First-principles data

GGA-PBEsol gives PdNiP (P-62m) a frequency of the lowest Γ-point optical mode (negative values denote imaginary frequencies) of 94.04 1/cm.
GGA-PBEsol gives Nb3MoO6 (R3) a DOS near E_F (about ±0.2 eV) of 0.658 states/eV per atom.
GGA-PBEsol gives K₂CaCdSb₂ (P4̄m2) (+2.4% uniaxial strain along [100], other dimensions held) an energy relative to the unstrained structure of 2.789 meV atom⁻¹ and a uniaxial stress (tension positive) of 1.086 GPa.
GGA-PBEsol gives InAl₅As₆ (R3) a bulk modulus of 69 GPa.
PET-OMat-S (machine-learned potential) gives CaScS₂ (R3̄m) an E_form of -1.98 eV atom⁻¹.
PET-OMat-S (machine-learned potential) predicts that Ta3W5 (Im-3m) (remark: without LO-TO splitting) has a maximum zone-center phonon frequency (no LO-TO splitting) of 201 1/cm.
GAM gives LaHfNi₂ (Amm2) an E_form of -0.10 eV atom⁻¹.
r²SCAN+SOC predicts that SrCa2Cd (P4mm) has a DOS near E_F (about ±0.2 eV) of 0.944 states/eV per atom.
HSE predicts that wurtzite gallium(III) arsenide (+6.75% shear strain between [0001] and [11-20]) has a computed E_g of 1.10 eV. Experiment gives unstrained GaAs (phase not stated) a band gap of 1.42 eV (298 K, direct, high purity).
LDA predicts that CaMg2Sb2 (P-3m1) (+1% biaxial strain in the (0001) plane) has a hole eff. mass (directional harmonic avg.) of 0.197 m0.
r²SCAN+rVV10 gives lithium hexafluorostannate (P3̄1m) an E_form of -3.03 eV atom⁻¹.
AM05 gives Cd₄ZnTe₅ (R3m) a computed E_g of 0.77 eV. When Cd0.8Zn0.2Te (alloy, F-43m) is measured, the optical gap is 1.57 eV (300 K, transmission cut-on energy, optical transmission).
DD-RSH-CAM gives PbZrF6 (Fm-3m) a computed E_g of 9.93 eV.
LDA predicts that Ag₂HgSnSTe₃ (Cm) has a frequency of the lowest Γ-point optical mode (negative values denote imaginary frequencies) of 23.89 1/cm.
GGA-PBEsol gives double perovskite strontium aluminum niobate (-0.8% uniaxial strain along [110]) a static dielectric constant of 27.6. As measured, unstrained Sr2AlNbO6 (Fm-3m) has a static permittivity of 31 (ceramic, microwave frequency).
GGA-PBEsol predicts that Cs₂H₆GeO₆ (R3̄) has a G_VRH of 5.11 GPa, a Young's modulus E in the Hill approximation of 14.18 GPa, an elastic modulus C11 of 37.39 GPa, an elastic modulus C12 of 20.59 GPa and an elastic modulus C13 of 18.97 GPa.
SevenNet-l3i5 (machine-learned potential) predicts that wurtz-stannite Cu₂CdSiSe₄ (remark: without LO-TO splitting) has a maximum zone-center phonon frequency (no LO-TO splitting) of 388 1/cm.
PET-OMAD-S (machine-learned potential) predicts that Ti₂Ag₂InGa (P6̄m2) has a volume of 17.0 A^3/atom.
HSE predicts that lead hafnate (R3m) (at 10 GPa) has a computed E_g of 4.01 eV. Experiment gives PbHfO3 (perovskite, Pbam) at ambient pressure a band gap of 3.4 eV (optical measurement).
AM05 gives BaCaV₂Ni₂Sb₄ (C222) a DOS near E_F (about ±0.4 eV) of 0.711 states/eV per atom, a spin polarization ratio near the Fermi energy of 32.96 % and a maximum site-projected spin moment of 1.409 μ_B.
GGA-PBEsol gives MgCd4Se2Te3 (R3m) (at 2 GPa) a volume of 30.2 A^3/atom.
r²SCAN+D3(BJ)-ATM predicts that ScZn₃InO₆ (R3m) has a mean clamped-ion dielectric constant of 4.184 and a polarization-averaged long-wavelength refractive index of 2.045.
r²SCAN+D3(BJ) gives CaHfSi₂O₇ (C2) a volume of 12.2 A^3/atom.
GGA-PBEsol predicts that NaAgF₆ (R3̄) (-1% uniaxial strain along [1-100]) (remark: without LO-TO splitting) has a maximum zone-center phonon frequency (no LO-TO splitting) of 624 1/cm.
RS-DDH gives rutile stannic oxide (P4₂/mnm) (-2% biaxial strain in the (110) plane) a computed E_g of 3.76 eV. As measured, unstrained SnO2 (tetragonal, P42/mnm) has a band gap of 3.54 eV (300 K).
r²SCAN gives rock-salt strontium sulphide a G_VRH of 35.15 GPa, a Young's modulus E in the Hill approximation of 86.20 GPa, an elastic modulus C11 of 119.8 GPa, an elastic modulus C12 of 18.86 GPa, an elastic modulus C44 of 27.50 GPa and a largest normal-mode wavenumber at the simulation cell's Brillouin-zone center of 221.2 1/cm.
MACE-MPA-0 (machine-learned potential) gives BaAl₂ZrO₆ (P3̄m1) (remark: without LO-TO splitting) a maximum zone-center phonon frequency (no LO-TO splitting) of 914 1/cm.
rVV10 gives LuHTeSe (Pm) an E_form of -0.85 eV atom⁻¹.
RPA@r²SCAN predicts that CsLi₂As (R3̄m) (remark: doubtful: it includes the strain energy of another functional's geometry) has an E_form of -0.72 eV atom⁻¹.
LDA predicts that MoBiAs (C2/m) has an E_form of 0.18 eV atom⁻¹.
r²SCAN predicts that Ga2Se2Te (I41md) has a static dielectric constant of 8.8.
LAK predicts that Cd2Al2O5 (R3m) (remark: doubtful: it includes the strain energy of another functional's geometry) has an E_form of -2.20 eV atom⁻¹.